Simulation summary

Calculations on Ti5Si4 (space group Pnma, No. 62) with r2SCAN yield a shear modulus of elasticity of 101 GPa and a Young's modulus (Y) of 248 GPa. As measured, Ti5Si4 (P41212) has a Young's modulus of 241 GPa (polycrystal, nanoindentation at 50 mN). With r2SCAN, we obtain for AlGeS (space group Cmcm, No. 63) a shear modulus of elasticity of 12 GPa and a Young's modulus (Y) of 29 GPa. Calculations on OsSn (space group P213) with r2SCAN yield a shear modulus of elasticity of 80.7 GPa and a Young's modulus (Y) of 212 GPa. With r2SCAN, we obtain for Fe6Ga2Al (space group C2/m) a shear modulus of elasticity of 57 GPa and a Young's modulus (Y) of 152 GPa. Calculations on Na3ScBr6 (space group P-31c) with r2SCAN yield a shear modulus of elasticity of 7 GPa and a Young's modulus (Y) of 20 GPa. Calculations on spinel ZnCr2Se4 with r2SCAN yield a shear modulus of elasticity of 38 GPa and a Young's modulus (Y) of 97 GPa. With r2SCAN, we obtain for Zr3SiO (space group Cmcm, No. 63) a shear modulus of elasticity of 93 GPa and a Young's modulus (Y) of 234 GPa. With r2SCAN, we obtain for Zr4Ti3 (space group P-6, No. 174) a shear modulus of elasticity of 49 GPa and a Young's modulus (Y) of 124 GPa. Calculations on Tl4HfTe4 (space group R-3, No. 148) with r2SCAN+rVV10 yield a shear modulus of elasticity of 11 GPa and a Young's modulus (Y) of 30 GPa. Calculations on zircon-type yttrium phosphate with r2SCAN yield a shear modulus of elasticity of 65 GPa and a Young's modulus (Y) of 171 GPa. Calculations on Ta3W13 (space group Amm2, No. 38) with r2SCAN yield a shear modulus of elasticity of 139 GPa and a Young's modulus (Y) of 362 GPa. With r2SCAN, we obtain for CsCl-type CaPd (space group Pm-3m, No. 221) a shear modulus of elasticity of 23 GPa and a Young's modulus (Y) of 61 GPa.